Simulation summary

r2SCAN with spin-orbit coupling predicts that AgHg₄O₄F (space group #15) has a band gap with spin-orbit coupling in r2SCAN of 1.16 eV.
r2SCAN+rVV10 predicts that BaPt (space group #194) (spin-restricted) has a density of 9.24 g/cm³, a cohesive energy of 5.03 eV/atom and a states at Fermi level of 0.244 per eV per atom.
r2SCAN+rVV10 predicts that Tl₃Bi₂O₄Br₃ (space group #123) has a shear modulus of 20 GPa and a Young's modulus of 52 GPa.
r2SCAN gives MnFePt₂ (space group #123) a density of 14.56 g/cm³, an energy above competing phases of 42 meV/atom, a cohesive energy of 5.32 eV/atom and a states at Fermi level of 0.70 per eV per atom.
r2SCAN predicts that Ag₆V₂O₇ (space group #1) has a density of 6.59 g/cm³, an energy above competing phases of 40 meV/atom and a cohesive energy of 4.35 eV/atom.
PBE gives VAlB (space group Cmcm) a volume of 11.0 Å³/atom.
r2SCAN+U gives Ag₂NiCl₄ (space group #65) a magnetic moment of 0.00 μB/atom.
r2SCAN+U+rVV10 gives SrMn₂O₄ (space group #20) a volume of 11.7 Å³/atom.
r2SCAN+U gives double perovskite Nd₂NiRuO₆ a density of 7.50 g/cm³ and an energy above competing phases of -8 meV/atom.
r2SCAN predicts that LaIrIn₅ (space group #123) (spin-restricted) has a formation energy of -0.53 eV/atom.
PBEsol predicts that Y3Co2C2 (space group I-4m2) has a volume of 17.8 Å³/atom.
r2SCAN+D4 predicts that tungstia (space group #161) has a volume of 13.2 Å³/atom. In the lab, WO3 (P21/c) shows a volume of 13.22 Å³/atom (diffraction).
r2SCAN gives KAgTe (space group P4/nmm) (temperature: 300, doping: 20) a computed band gap with spin-orbit coupling, negative for an overlap of 1.35 eV.
r2SCAN+rVV10 predicts that ClOF (space group #9) has a density of 2.34 g/cm³ and a cohesive energy of 2.04 eV/atom.
r2SCAN gives Mn3Rh (space group Cmcm) a magnetic moment of 1.06 μB/atom.
r2SCAN predicts that ScMgSi (space group #139) has a bulk modulus of 79 GPa.
r2SCAN predicts that barium aluminum sulfide (space group #125) has a density of 2.94 g/cm³, an energy above competing phases of -39 meV/atom and a cohesive energy of 4.74 eV/atom.
r2SCAN+U gives Ca₂Hg₂FeO₅ (space group #12) a density of 6.53 g/cm³ and an energy above competing phases of 34 meV/atom.
r2SCAN gives HfSeS (space group #160) a volume of 25.6 Å³/atom.
PBE gives HfNi₂ZnSb₂ (space group #160) a formation energy of -0.43 eV/atom.
r2SCAN+rVV10 predicts that CsTaI₆ (space group #15) has a formation energy of -0.88 eV/atom.
r2SCAN+rVV10 predicts that CsHg2Cl5 (space group C2/m) has a volume of 29.3 Å³/atom.
HSE06 gives selenium oxydibromide (space group #19) a computed least direct gap of 3.52 eV.
r2SCAN predicts that ZrTiB₄ (space group #55) has a density of 5.18 g/cm³, an energy above competing phases of 248 meV/atom, a cohesive energy of 6.70 eV/atom and a states at Fermi level of 0.13 per eV per atom.